Calculated properties

ordered Mg₀.₂₅Zn₀.₇₅S₀.₅Se₀.₅ (R3m), [0001] axis strained uniaxially by -0.5% by r2SCAN+D3(BJ) -> computed bandgap energy 2.14 eV
Zn₃BeS₄ (P-43m) by TASK -> harmonic average of the effective mass of holes over crystal directions 0.511 m_e
MoHfB₄ (Immm) by optB86b-vdW -> volume per atom 9.3 Å^3/atom
MnAg2AuS4 (I-42m), -0.5% biaxial strain in the (001) plane by HSE06 (remark: without LO-TO splitting) -> highest Γ-point phonon frequency 325 cm⁻¹
ordered Sc₀.₅Ga₀.₅N (R-3m), [0001] axis strained uniaxially by +2% by r2SCAN+rVV10 -> strain energy per atom 5.363 meV/atom, σ_uniaxial (tensile > 0) 8.337 GPa
Pb2SnGeAs4 (I-4) by HSE06 -> computed E_g (direct) 0.388 eV
CuAg₂GeS₄ (I-4) by SevenNet-l3i5 (machine-learned potential) (remark: without LO-TO splitting) -> highest Γ-point phonon frequency 331 cm⁻¹
ZnCu₂Sc₃ (P4/mmm) by HSE06 -> volume per atom 17.9 Å^3/atom
CdNa₃F₆ (R3) by PBEsol -> volume per atom 14.2 Å^3/atom
GaAgSi₅ (P4/mmm) by PBEsol -> DOS near E_F (about ±0.2 eV) 0.370 states/eV per atom
RaBaSe₂ (Pmmm), (3,3) superlattice by GAM -> formation energy -1.70 eV/atom
TaVIr6Al4 (I4/mmm) by HSE06 -> formation energy -1.03 eV/atom
As2S2Se (R-3m) by HSE06+D3 (remark: without LO-TO splitting) -> highest Γ-point phonon frequency 345 cm⁻¹
Heusler GaFe₂Ti by PBEsol -> volume per atom 11.9 Å^3/atom [experiment: volume 12.54 Å³/atom (diffraction)]
Cu₂LuLaO₂Se₂ (P4mm), uniaxially strained by -2.4% along [100], zero transverse strain by PBEsol+D3(BJ) -> computed E_g (direct) 0.981 eV
SrSn2Bi (P4/mmm) by LAK -> volume per atom 32.0 Å^3/atom
ZrGe (zirconium monogermanide) (Cmcm), -1.5% (001) biaxial strain by OFR2 -> DOS near E_F (about ±0.2 eV) 0.351 states/eV per atom, average electron speed at the Fermi level 4.036 10⁵ m/s, strain energy per atom 6.206 meV/atom, mean in-plane stress σ_∥ (positive = tensile) -3.566 GPa
V₄CoTiHf₂Ge₄ (Amm2), at p = 15 GPa by HSE06 -> volume per atom 14.2 Å^3/atom
BiLiRb₂ (Cmcm) by LDA -> volume per atom 37.6 Å^3/atom
AgCuInGaTe4 (I-4) by PET-OMAD-S (machine-learned potential) -> volume per atom 29.9 Å^3/atom
ScZn₂LiO₄ (I-42m) by PBEsol -> B_0 107 GPa
Sb₄GaNAs₄ (I-4) by PBEsol -> volume per atom 23.4 Å^3/atom
ZnInAlS4 (I-4), -3% biaxial strain in the (100) plane by r2SCAN -> computed E_g (direct) 2.605 eV
Ni₂Mo (Fd-3m) by PET-OMat-S (machine-learned potential) -> frequency of the lowest Γ-point optical mode (negative values denote imaginary frequencies) 99.34 cm⁻¹
h-boron nitride (P6₃/mmc), shear strain of +1.2% between the [11-20] and [0001] directions by HSE06 (remark: doubtful: the step to a band edge, which was taken from another method's bands, may not hold here) -> computed E_g (direct) 5.992 eV [experiment: BN (hexagonal layered, P63/mmc): smallest direct gap 6.36 eV (film, 300 K, photocurrent excitation spectroscopy)]
BeHg4Se5 (I-4) by HSE06 -> computed E_g (direct) 0.584 eV
CaZn2P2 (P-3m1) by RS-DDH -> computed E_g (direct) 1.692 eV
ordered Mg₀.₅Hg₀.₅Te (P3m1) by PET-OMAD-S (machine-learned potential) -> G_VRH 10.70 GPa, E_Hill 29.32 GPa, elastic stiffness c11 53.79 GPa, elastic stiffness c12 34.17 GPa, elastic stiffness c13 25.36 GPa, elastic stiffness c33 60.83 GPa
Ni2PdIn (P4/mmm) by PBEsol (remark: doubtful) -> average electron speed at the Fermi level 2.507 10⁵ m/s
Pt₂ZrSr (P4/mmm) by PET-OMat-S (machine-learned potential) -> volume per atom 22.2 Å^3/atom
Pd₂LaGeSi (I4mm) by SevenNet-l3i5 (machine-learned potential) -> frequency of the lowest Γ-point optical mode (negative values denote imaginary frequencies) 64.90 cm⁻¹
ordered CuIn₀.₅Al₀.₅Se₁.₅S₀.₅ (P1) by PET-MAD-S 1.6 (machine-learned potential) -> volume per atom 22.2 Å^3/atom